Computed values

Formula & Space group & Case & Functional & Result & experimental value \\
\hline
InN & - & - & HSE06 & theoretical minimum direct energy gap 0.743 eV & band gap 0.7 eV (approximate) \\
monoclinic RbKZnSn & P2$_1$/m, No. 11 & under biaxial strain of +1.2% in the (001) plane & HSE06 & theoretical minimum direct energy gap 0.958 eV; strain energy E$_s$ 0.469 meV per atom; mean biaxial stress (tension positive) 0.165 GPa & - \\
trigonal LiInTe$_2$ & P$\bar{3}$m1, No. 164 & -1.5% strain applied along the [11$\bar{2}$0] axis & r2SCAN & theoretical minimum direct energy gap 1.155 eV & unstrained LiInTe2 (tetragonal, I-42d): band gap 1.5 eV (direct) \\
rhombohedral Sc$_3$GaAlN$_5$ & R3m, No. 160 & - & HSEsol & theoretical minimum direct energy gap 3.632 eV & - \\
tetragonal CaCdZn$_2$Te$_4$ & P$\bar{4}$m2, No. 115 & - & LDA & theoretical minimum direct energy gap 0.949 eV & - \\
orthorhombic Mg$_4$SnSe$_5$ & Immm, No. 71 & - & HSE06 & theoretical minimum direct energy gap 1.679 eV; m$_h$* (harmonic average over directions) 0.222 m0 & - \\
GaBNP & P3m1 & -1.5% biaxial strain in the (10-10) plane & PBEsol & theoretical minimum direct energy gap 0.462 eV & - \\
trigonal Cs$_3$AgMoWO$_8$ & P3m1, No. 156 & - & PBEsol & theoretical minimum direct energy gap 3.603 eV & - \\
BaTiO3 & C2221 & - & RS-DDH & theoretical minimum direct energy gap 3.829 eV & BaTiO3 (tetragonal, P4mm): smallest direct gap 3.05 eV (single crystal, 298 K, from k^2 extrapolation, optical absorption edge) \\
tetragonal Cs$_2$GeCl$_2$I$_2$ & I4/mmm, No. 139 & same cell size and shape as Cs$_2$SnCl$_2$I$_2$ & TPSS & theoretical minimum direct energy gap 1.901 eV & - \\
AuAsO4 & C2/c & on the lattice of AuPO4 & DSH+SOC & theoretical minimum direct energy gap 5.488 eV & - \\
BaGaAlTe4 & P4/nbm & - & HSE06 & theoretical minimum direct energy gap 1.791 eV & - \\
trigonal CsRb$_2$I$_3$ & P$\bar{3}$m1, No. 164 & - & LDA & theoretical minimum direct energy gap 3.892 eV & - \\
trigonal LiAlSe2 & P-3m1, No. 164 & lattice fixed to that of LiAlS2 & r2SCAN & theoretical minimum direct energy gap 3.355 eV & unstrained LiAlSe2 (Pna21): band gap 3.6 eV (powder, optical band gap) \\
rhombohedral ZnSiO$_3$ & R3c, No. 161 & - & HSE06 & theoretical minimum direct energy gap 5.848 eV; m$_h$* (harmonic average over directions) 2.075 m0; G$_{VRH}$ 155.9 GPa; E$_{Hill}$ 390.6 GPa; elastic stiffness c11 543.4 GPa; elastic stiffness c12 203.2 GPa & - \\
tetragonal CuPN$_2$ & I$\bar{4}$2d, No. 122 & -3.6% strain applied along the [001] axis & HISS & theoretical minimum direct energy gap 4.411 eV & - \\